Calculated properties

With rev-vdW-DF2, we obtain for 1T-tin disulfide (remark: without LO-TO splitting) a highest phonon wavenumber at q = 0 (without LO–TO splitting) of 328 cm-1. Experiment gives it a highest zone-centre phonon of 339 cm⁻¹ (single crystal, room-temperature far-infrared reflectivity).

With r²SCAN, we obtain for cubic AuCu₄Hf (F4̄3m) an average volume per atom of 13.6 A^3/atom.

With PET-OMat-S (machine-learned potential), we obtain for monoclinic ordered HgS₀.₄Se₀.₂Te₀.₄ (C2/m) a wavenumber of the lowest-lying optical phonon at the Brillouin zone centre (negative if imaginary) of -59.25 cm-1.

Calculations on beta-gallium oxide (-4.5% biaxial strain in the (001) plane) with HSE yield a calculated band gap of 4.41 eV. Measurements on unstrained Ga2O3 (C2/m) find a band gap of 4.8 eV.

Calculations on tetragonal Al₆CaPd (P4/mmm) (-1.6% biaxial strain in the (001) plane) with HSE yield a wavenumber of the lowest-lying optical phonon at the Brillouin zone centre (negative if imaginary) of 110.3 cm-1.

With rev-vdW-DF2, we obtain for La2TaNbSe8 (C2) (remark: doubtful: the gap is so narrow that the bands may be crossed or inverted) a calculated band gap of 0.14 eV.

Calculations on Y4In3GaSe2 (Pm) with GGA-PBEsol yield a speed of sound (longitudinal, polycrystalline) of 4.368 km s⁻¹, a polycrystalline transverse sound velocity of 2.474 km s⁻¹ and an elastic Debye temperature θD of 284.0 K.

Calculations on tetragonal CaGa₃La₂ (P4/mmm) with r2SCAN+SOC yield a formation energy from the elements of -0.57 eV per atom.